{"formula": "NiCl2", "sg": "P21/c", "experimental value": "NiCl2 (R-3m): band gap = 4.7 eV", "xc": "HSE06", "calculated band gap [eV]": 2.69}
{"formula": "SnRhTe", "sg": "P21/c", "case": "(010) in-plane biaxial strain of +3%", "xc": "r²SCANh", "calculated band gap [eV]": 0.71}
{"formula": "Y2SeO6", "sg": "I-42m", "case": "(110) in-plane biaxial strain of -3%, no out-of-plane cell relaxation", "xc": "GLLB-SC", "calculated band gap [eV]": 6.32}
{"formula": "NbScO4", "sg": "I41/a", "experimental value": "NbScO4 (monoclinic wolframite-type, P2/c): band gap = 4.8 eV (powder, UV-vis diffuse reflectance)", "xc": "GW (G₀W₀@r²SCAN)", "calculated band gap [eV]": 5.05}
{"formula": "CrNi3Al2", "sg": "Cmmm", "case": "spins 120° spiral", "xc": "LDA", "calculated band gap [eV]": 0.00}
{"formula": "CrV2Te6", "sg": "C2/m", "xc": "r²SCAN+rVV10", "calculated band gap [eV]": 0.00}
{"formula": "BiCa4Se2Cl", "sg": "I4/mmm", "xc": "DD-RSH-CAM", "calculated band gap [eV]": 2.16}
{"formula": "TaP", "sg": "I41md", "case": "(100) in-plane biaxial strain of -3%", "experimental value": "unstrained TaP (I41md): band gap = 0 eV (metallic, no gap)", "xc": "HSE06", "calculated band gap [eV]": 0.00}
{"formula": "Ga2Al4AsBi5", "sg": "P3m1", "xc": "r²SCAN0", "remark": "doubtful", "calculated band gap [eV]": 0.47}
{"formula": "PbCdAs2", "sg": "Ama2", "case": "lattice parameters set to CdSnAs2 values", "xc": "HSE06", "calculated band gap [eV]": 0.00}
{"formula": "Bi6S2Te7", "sg": "C2/m", "case": "(100) in-plane biaxial strain of -4.5%", "xc": "rev-vdW-DF2", "calculated band gap [eV]": 0.55}
{"formula": "CrNi2Al3", "sg": "P4/mmm", "case": "-1% biaxial strain in the (001) plane", "xc": "r2SCAN", "remark": "not the ground state", "calculated band gap [eV]": 0.00}